formula & symmetry & case & functional & remark & result & experiment \\
\hline
NiAs-type chromium monoantimonide & - & ferromagnetic & WC & - & computed band gap 0.00 eV & CrSb (P63/mmc): band gap 0 eV (a metal, no gap) \\
KLiTe & P4/nmm & -1.5% biaxial strain in the (001) plane & WC & - & computed smallest direct gap 2.487 eV & - \\
SnGeSe2 & - & isolated sheet & PBEsol+SOC & doubtful & ionization energy 4.52 eV & - \\
Bi4AsO4I & C2/m & - & PBEsol & - & mean distance from the As site to its 4 nearest neighbours 3.029 Å & - \\